Computed values

At the PBEsol level, Al2LaGe2 (P-3m1) shows a cell volume per atom of 22.0 Å³/atom. In the lab, Al2LaGe2 (P-3m1) shows a volume of 22.43 Å³/atom (diffraction).
At the PET-OMat-S (machine-learned potential) level, fcc aluminum shows a B_0 of 76 GPa. Experiment gives it a bulk modulus of 76 GPa (polycrystal, average value).
According to PBEsol, AlB2-type titanium diboride (+1% (0001) biaxial strain) (remark: doubtful) has an ab-plane unscreened plasma frequency of 3.438 eV.
At the PET-OMAD-S (machine-learned potential) level, Y4Sb3P (Pm-3m) shows a cell volume per atom of 27.0 Å³/atom.
According to LDA, Ru2SrP2 (I4/mmm) has a cell volume per atom of 17.3 Å³/atom.
At the PBEsol level, D022 TaAl3 (I4/mmm) shows a B_0 of 139 GPa.
According to PBEsol, SnSi3 (P-4m2) has a second-order elastic constant C44 of 55.67 GPa, a ν_H of 0.249, an empirical-model Hv of 6.910 GPa, a longitudinal acoustic velocity (polycrystalline average) of 6.138 km s⁻¹, a transverse elastic wave velocity in the polycrystal of 3.549 km s⁻¹ and a θ_D from the mean sound velocity of 411.3 K.
At the PBEsol level, Ca2N (dicalcium nitride) (R-3m) (at p = 2 GPa) shows a relative volume variation of -5.136 %.
According to MACE-MPA-0 (machine-learned potential), VTaC2 (P-3m1) has a cell volume per atom of 10.6 Å³/atom.
At the PBEsol level, rock-salt BaSe (Fm-3m) (at 4 GPa) shows a unit-cell edge length a of 6.387 Å, a density of 5.515 g/cm3, an avg. NN distance r_NN of 3.193 Å, a shortest bond length from Se to its first coordination sphere of 3.193 Å, a largest Se–ligand distance in the first coordination shell of 3.193 Å and a relative volume variation of -7.934 %. Experiment gives BaSe (Fm-3m) at ambient pressure a = 6.59 Å (powder, X-ray diffraction). Experiment gives BaSe (cubic, Fm-3m) at ambient pressure a density of 5.02 g/cm³ (298 K).
According to PBEsol, B19 CdMg has a cell volume per atom of 20.5 Å³/atom. Experimentally, it has a volume of 21.31 Å³/atom (diffraction).
At the LDA level, MgCNi3 (Pm-3m) (+2% (001) biaxial strain, out-of-plane dimension fixed) shows an electronic DOS in a window of about ±0.2 eV centered on the Fermi energy of 0.884 states/eV per atom.